- RbMgLaMoO6 (space group F-43m): vdW-DF-cx formation enthalpy -2.81 eV per atom
- HfTi3Si4 (space group Pm), Pm order with 40% unlike pairs: PBE V/N 15.6 Å³/atom
- scheelite-type AgTcO4 (space group I41/a), +1% uniaxial strain along [001]: r2SCAN+SOC V/N 13.5 Å³/atom; vs expt.: unstrained AgTcO4 (I41/a): volume = 13.84 Å³/atom (100 K, diffraction)
- hexagonal MoP, -2.4% biaxial strain in the (0001) plane: PBE unit cell dimension a 3.163 Å, unit cell dimension c 3.246 Å, crystal density 7.493 g/cc, average nearest-neighbor distance 2.443 Å, minimum distance from P to its nearest neighbors 2.443 Å, longest P bond length in the first coordination shell 2.443 Å; vs expt.: unstrained MoP (P-6m2): density = 7.34 g/cm³; unstrained MoP (WC type, hexagonal, P-6m2): a = 3.23, c = 3.207 Å
- ordered Ge0.75Si0.25O2 (space group C2/m, #12), -1% uniaxial strain along [001]: rigid-ion Morse (force field) E_strained − E_unstrained 0.993 meV per atom, uniaxial stress (tension positive) -3.495 GPa
- ordered Ga0.25In0.75Sb (space group Amm2, #38): PET-OMat-S (machine-learned potential) (remark: without LO-TO splitting) top zone-centre optical mode 178 cm-1
- W2CO (space group Cc, #9), at 4 GPa: PBE unit cell dimension a 5.733 Å, b 10.00 Å, unit cell dimension c 5.898 Å, crystal density 15.54 g/cc, average nearest-neighbor distance 2.161 Å, minimum distance from O to its nearest neighbors 2.167 Å
- AlRh2Ir (space group P4/mmm, #123): PBE (remark: doubtful: it includes the strain energy of another functional's geometry) formation enthalpy -0.39 eV per atom
- Sn2CS (space group P63/mmc, #194): r²SCAN crystal density 6.462 g/cc, average nearest-neighbor distance 2.548 Å, unit cell dimension a 3.608 Å, unit cell dimension c 12.83 Å, mean Sn-site bond distance (CN = 3) 2.456 Å
- ordered Hf0.25Ti0.75O2 (space group C2/m, #12), +1.6% uniaxial strain along [001]: PBEsol directionally averaged hole effective mass (harmonic mean) 3.637 mₑ
- Ru2SrPbO6 (space group P4mm, #99): PBE density of states within about 0.2 eV of the Fermi energy 0.532 states/eV per atom, degree of spin polarisation around EF 2.85 %
- Al4NPSb2 (space group R3m, #160): PBEsol formation enthalpy -0.14 eV per atom
- Mn5Ge2Si (space group Pbam, #55): PBE magnetization M 1.24 μ_B/atom
- Eu2Na4SiAs4 (space group Cc, #9): PBE+U unit cell dimension a 9.590 Å, b 16.56 Å, unit cell dimension c 7.418 Å, conventional-cell β 91.40 °
- AlBAs2 (space group P-6m2, #187): r2SCAN+rVV10 V/N 23.9 Å³/atom
- Pd2CaAs2 (space group I4/mmm, #139), -3% biaxial strain in the (001) plane: rSCAN V/N 18.4 Å³/atom
- ZnHg3Cd2Te6 (space group P3m1, #156), P3m1 order with 10% unlike pairs: PBEsol V/N 33.4 Å³/atom
- cubic perovskite RuBaO3 (space group Pm-3m, #221): PBE (remark: doubtful) magnetization M 0.30 μ_B/atom; vs expt.: saturation moment per atom = 0.16 μB (3C cubic perovskite)
- Ni10Zn3Si3 (space group Amm2): MACE-MPA-0 (machine-learned potential) formation enthalpy -0.37 eV per atom
- Sb2Se2Te (space group R3m, #160), -1% biaxial strain in the (0001) plane: PBE+D3 E_strained − E_unstrained 1.539 meV per atom, mean in-plane normal stress in the tension-positive convention -0.853 GPa
- GeSe, 2D sheet: PBE frequency of the lowest Γ-point optical mode (negative values denote imaginary frequencies) 73.76 cm-1
- In3Co (space group P42/mnm, #136): SevenNet-0 (machine-learned potential) formation enthalpy -0.05 eV per atom
- Sn2CuPd3 (space group Immm, #71): PBE V/N 17.9 Å³/atom
- ReVMo2S8 (space group P-6m2, #187), +2% biaxial strain in the (0001) plane: vdW-DF-C09 density of states within about 0.4 eV of the Fermi energy 0.362 states/eV per atom, degree of spin polarisation around EF 2.23 %, largest atomic spin magnetic moment 0.590 Bohr magnetons
- Pt3LaB (space group P6/mmm, #191), +1.6% biaxial strain in the (0001) plane, other dimensions held: PBE density of states within about 0.2 eV of the Fermi energy 0.434 states/eV per atom, E_strained − E_unstrained 10.97 meV per atom, mean in-plane normal stress in the tension-positive convention 5.721 GPa
- PbGe2Te3 (space group P-3m1, #164), +1% biaxial strain in the (0001) plane, other dimensions held: PBEsol E_strained − E_unstrained 1.992 meV per atom, mean in-plane normal stress in the tension-positive convention 1.128 GPa
- 24R-SiC (space group R3m), +1.2% biaxial strain in the (0001) plane: MEAM (force field) V/N 10.6 Å³/atom; vs expt.: unstrained SiC (24-layer polytype, R3m): volume = 10.37 Å³/atom (diffraction)
- GaAlP2 (space group P3m1), +1.2% biaxial strain in the (11-20) plane: LDA directionally averaged hole effective mass (harmonic mean) 0.295 mₑ, E_strained − E_unstrained 3.364 meV per atom, mean in-plane normal stress in the tension-positive convention 2.233 GPa
- NbTi3Si2Ge2 (space group Pmmm, #47): r2SCAN+rVV10 density of states within about 0.2 eV of the Fermi energy 0.530 states/eV per atom
- MgZnSn2O6 (space group R3), +2% biaxial strain in the (0001) plane, other dimensions held: PBEsol E_strained − E_unstrained 10.81 meV per atom, mean in-plane normal stress in the tension-positive convention 7.671 GPa
- Al2GaBN4 (space group Pmm2, #25), at 8 GPa: rev-vdW-DF2 electron effective mass m* 0.31 mₑ
- SnPbSSe, sheet: HSE06@PBE calculated lowest direct band-gap energy E_dir 1.788 eV